DFT (r2SCAN) gives Ag4Au3Zn (C2/m, no. 12) an average net Bader charge per Ag atom of 0.08 e, an average net Bader charge per Au atom of -0.26 e and an average net Bader charge per Zn atom of 0.44 e.

DFT (r2SCAN) gives Zr3Ir2PdZn2Al (Amm2) a real relative permittivity (n² − k²) at 633 nm of 6.7 and an Im(ε) at 633 nm of 22.

DFT (r2SCAN) gives Co3RhZr4 (R-3m, no. 166) a ρλ along the worst axis of 14.2 ×10⁻¹⁶ Ω m² and a current spin polarisation P of 28 %.

DFT (r2SCAN) gives Ni2PtY2 (Immm, no. 71) an interband part of Im ε(ω) at a photon energy of 3 eV of 14 and an interband part of Im ε(ω) at a photon energy of 5 eV of 6.8.

DFT (r2SCAN) gives Cd11Pr (Pm-3m, no. 221) a N_5d(E_F) of Pr in states/(eV·Pr atom) of 0.86 and a N_4d(E_F) of Cd in states/(eV·Cd atom) of 0.004.

DFT (r2SCAN) gives Ba3Pd2Sn2 (Pbcm, no. 57) a formation enthalpy of -0.77 eV/atom.

hybrid DFT (HSE06) gives InNaNpS4 (Imma, no. 74) a calculated electronic band gap of 2.43 eV.

r2SCAN+U gives LaCu3Ti4O12 (Im-3) a Bader volume averaged over La sites of 15.6 Å3, a Bader volume averaged over Cu sites of 10.2 Å3, a Bader volume averaged over Ti sites of 6.8 Å3 and a Bader volume averaged over O sites of 11.3 Å3.

DFT (r2SCAN) gives CaGe2PtRh (I-4m2, no. 119) an electron occupation of the 4p subshell per germanium atom of 3.1 and an E_F-referenced center of mass of the occupied Ge 4p partial DOS of -4.03 eV.

r2SCAN+rVV10 gives C14H15N3 (P-1, no. 2) an atomic volume of 9.0 Å3/atom.

r2SCAN+U shifted to the HSE06 gap predicts that Ac2CeCs3O6 (C2/m, no. 12) has a n_∞ of 1.89, a clamped-ion dielectric permittivity ε(∞) of 3.57, a n at 589 nm of 1.92, a Δn(λ → ∞) of 0.034, a birefringence at 589 nm of 0.064 and a photon energy hν at the 1 per micron onset of direct absorption of 2.79 eV.

r2SCAN+rVV10 gives C24H27N3O8SZn (P1, no. 1) an atomic volume of 9.1 Å3/atom.

DFT (r2SCAN) gives Al4O3Zr9 (P6_3/mmc, no. 194) a calculated electronic band gap of 0.00 eV.

Experiment gives CeK2O15Si6 (C2/c) a volume of 14.03 Å³/atom (diffraction). DFT (r2SCAN) gives CeK2O15Si6 (C2/c, no. 15) an atomic volume of 14.1 Å3/atom.

DFT (r2SCAN) predicts that ordered CaRh2Sn0.5Ge1.5 (P-4m2, no. 115) has an atomic volume of 18.6 Å3/atom.

DFT (r2SCAN) gives Fe4P12Sr skutterudite a calculated electronic band gap of 0.00 eV.

hybrid DFT (HSE06) predicts that C14H16FN5O3 (P-1, no. 2) has a calculated electronic band gap of 3.25 eV.

r2SCAN+rVV10 predicts that ordered HgTe0.25S0.75 (Pmn2_1, no. 31) has an electron occupation of the 3p subshell per sulfur atom of 5.0 and an E_F-referenced center of mass of the occupied S 3p partial DOS of -2.95 eV.

r2SCAN+rVV10 gives Rb2PuHfTe4 (P2/m) a nearest-neighbour Hf–Te distance of 2.94 Å, a nearest-neighbour Pu–Te distance of 3.14 Å and a nearest-neighbour Rb–Te distance of 3.52 Å.

DFT (r2SCAN) gives CuMnRhSn (F-43m, no. 216) a wavelength of the reflectance dip of 510 nm and a reflectivity at the dip of 39 %.

r2SCAN+U+rVV10 predicts that Br8Mg2MnNa (P2/m, no. 10) has a magnetic moment per atom of 0.00 Bohr magnetons per atom.

DFT (r2SCAN) predicts that Y4Cu3Zn (Pmmm) has a small-sphere absorption in water over the 400–700 nm range of 26 μm²/μm³ and a small-sphere absorption in water over the 700–1350 nm range of 8.1 μm²/μm³.

DFT (r2SCAN) predicts that SmY3V4O16 (C222) has a m_e* (DOS) of 1.2 m_0, an effective density of states in the conduction band at 300 K of 3.3e+19 per cm³, a ΔE to next CB of 0.35 eV, a hole effective mass of 4.5 m_0, a density-of-states mass m_d* for holes of 6.2 m_0 and an effective density of states in the valence band at 300 K of 3.9e+20 per cm³.

DFT (r2SCAN) predicts that As2EuPd2 (I4/mmm, no. 139) has a formation enthalpy of -0.88 eV/atom.

r2SCAN+U predicts that hexagonal FeInO3 (P63/mmc) has a m_h (∥ ab) of 6.4 m_0 and a c-axis hole effective mass of 5.0 m_0.

DFT (r2SCAN) predicts that AuGa5La (P4/mmm, no. 123) has an electron occupation of the 5d subshell per lanthanum atom of 2.5, an E_F-referenced center of mass of the occupied La 5d partial DOS of -3.09 eV, an electron occupation of the 4f subshell per lanthanum atom of 0.2, an E_F-referenced center of mass of the occupied La 4f partial DOS of -1.29 eV, an electron occupation of the 5d subshell per gold atom of 9.4 and an E_F-referenced center of mass of the occupied Au 5d partial DOS of -5.99 eV.

DFT (r2SCAN) gives Sn2Ti (Fddd, no. 70) an average imaginary part of the interband relative permittivity (800–2500 nm) of 41.

DFT (r2SCAN) predicts that Si2Y2Zn (P4/mbm, no. 127) has a rigidity modulus of 55.1 GPa, a modulus of elasticity in tension of 136 GPa, a Poisson's ratio of 0.24, a calculated density of 4.90 g/cm^3, a bulk modulus of 84.0 GPa and a universal anisotropy of 1.8.

r2SCAN+rVV10 gives FLaSe2Sr (P4/nmm, no. 129) an average net Bader charge per Sr atom of 1.65 e, an average net Bader charge per La atom of 1.81 e, an average net Bader charge per Se atom of -1.29 e and an average net Bader charge per F atom of -0.87 e.

hybrid DFT (HSE06) predicts that C9H9NO5S (P-1) has a calculated smallest direct band-gap energy E_g,dir of 3.49 eV and a calculated fundamental gap including spin–orbit effects of 3.49 eV.

hybrid DFT (HSE06) predicts that BiGaPd6 (P4/mmm, no. 123) has a calculated electronic band gap of 0.00 eV.

r2SCAN+rVV10 gives CmBr2F (R3m, no. 160) a K_0 of 32 GPa.